Simulation summary

1. (1 1 0) L10 NiCu surface, 14.0 Å thin film: WC calculated VBM–CBM gap 0.00 eV
2. (11-20) wurtzite cadmium telluride surface, 9.3 Å thin film: PBEsol+D3(BJ) calculated VBM–CBM gap 1.86 eV [measured: CdTe (P63mc): band gap 1.47 eV (film, UV-Vis absorption)]
3. GaAlO3 (R-3), (10-11) surface, 4.0 Å film: GGA-PBEsol calculated VBM–CBM gap 2.61 eV [measured: GaAlO3 (alloy, R-3c): band gap 6.45 eV (film, XPS energy-loss onset)]
4. HfZrO4 (P21/m): HSE06@PBE calculated VBM–CBM gap 6.23 eV
5. (1 1 0) PtNiZn2 surface (Pmmm), 6.4 Å thin film: GGA-PBEsol calculated VBM–CBM gap 0.00 eV
6. NaLiTiMoO6 (R3): GW (G0W0 from PBEsol) calculated VBM–CBM gap 3.82 eV
7. ZnCd2Hg3S3Te3 (Cm): HSE06 calculated VBM–CBM gap 0.18 eV
8. Co2Ag2Al3 (Cm): SCAN calculated VBM–CBM gap 0.00 eV
9. NbSSe (P63mc), sheet, 2 layers: MS2 calculated VBM–CBM gap 0.00 eV
10. (10-10) lead(II) sulfide surface (P6_3mc), 3.6 Å thin film: r²SCAN calculated VBM–CBM gap 1.03 eV [measured: bulk PbS (Fm-3m): band gap 0.42 eV (300 K)]
11. Ga2Al2SiO8 (C2/m): GGA-PBEsol calculated VBM–CBM gap 3.05 eV
12. (0001) β-tin nitride surface (P6_3/m), 3.4 Å thin film: GGA-PBEsol calculated VBM–CBM gap 1.26 eV [measured: bulk Sn3N4 (Fd-3m): band gap 1.6 eV (powder, soft X-ray absorption and emission spectroscopy)]